When silicon(IV) oxide (SiO$_{2}$) (space group P6$_{2}$22) is calculated with HSE06@PBE, the calculated bandgap energy is 7.49 eV. Measurements on SiO2 (amorphous) find a band gap of 8.9 eV (approximate). We ran HSE06@PBE on the (110) surface of rock-salt SrS (space group Fm-3m) (16.9 Å film) and found that its calculated bandgap energy is 3.17 eV. Experimentally, bulk SrS (Fm-3m) has a band gap of 4.32 eV (an indirect gap, at an unstated temperature). We ran PBE0 on xenotime yttrium(III) phosphate(110) (space group I4$_{1}$/amd) (4.9 Å film) and found that its calculated bandgap energy is 6.81 eV. Experimentally, bulk YPO4 (I41/amd) has a band gap of 8.1 eV. We ran vdW-DF2 on TiGeO$_{4}$(010) (space group Cmmm) (6.5 Å film) and found that its calculated bandgap energy is 1.73 eV. When GeSi$_{2}$N$_{4}$(010) (space group P2$_{1}$/m) (4.4 Å film) is calculated with HSE06@PBE, the calculated bandgap energy is 1.87 eV. We ran HSEsol on In2TeSe (space group Pmn21) and found that its calculated bandgap energy is 0.91 eV. We ran PBE+D3(BJ) on a two-dimensional crystal of 3R-molybdenum(IV) sulfide (2 layers) and found that its calculated bandgap energy is 1.21 eV. We ran HSE06@PBE on ordered ZnSe$_{0.5}$Te$_{0.5}$(11-20) (space group P3m1) (4.2 Å film) and found that its calculated bandgap energy is 3.60 eV. Experimentally, bulk ZnSe0.5Te0.5 (alloy, F-43m) has a band gap of 2.12 eV. We ran HSE06@PBE on wurtzite SiGe (space group P63mc) and found that its calculated bandgap energy is 0.97 eV. In the lab, Si0.5Ge0.5 (alloy, amorphous) shows an optical gap of 1.45 eV (film, hydrogenated a-Si,Ge:H, about 50 at.% Ge, glow discharge, Tauc plot). We ran r2SCAN on C14 Laves phase ZrRu$_{2}$(10-10) (13.3 Å film) and found that its calculated bandgap energy is 0.00 eV. As measured, bulk ZrRu2 (C14, P63/mmc) has a band gap of 0 eV (a metal, no gap). We ran PBE on CaHgF$_{4}$(010) (space group Cmmm) (11.1 Å film) and found that its calculated bandgap energy is 1.90 eV. We ran r2SCAN on Zn$_{6}$STe$_{5}$ (space group P1) and found that its calculated bandgap energy is 1.68 eV.